Crystal; Space group; Functional; Atomic volume [Å3/atom]; measured
orthorhombic ScI2Br; Immm, no. 71; r²SCAN+rVV10; 35.2; -
hexagonal Pr3MnBi5; P63/mcm, no. 193; r²SCAN+rVV10; 29.1; volume 28.43 Å³/atom (193 K, diffraction)
hexagonal ZrCo6Sn6; P6/mmm, no. 191; r2SCAN meta-GGA; 16.3; -
cubic HfFe4Ag; F-43m, no. 216; r2SCAN meta-GGA; 14.1; -
Au4SiP8; I41/a; r2SCAN meta-GGA; 19.0; -
trigonal CsPdScCl6; P312, no. 149; r²SCAN+rVV10; 31.3; -
monoclinic Ta2Cr4Al3C3; C2/c, no. 15; r2SCAN meta-GGA; 11.9; -
monoclinic Y3Ag4Zn2; C2/m, no. 12; r2SCAN meta-GGA; 21.2; -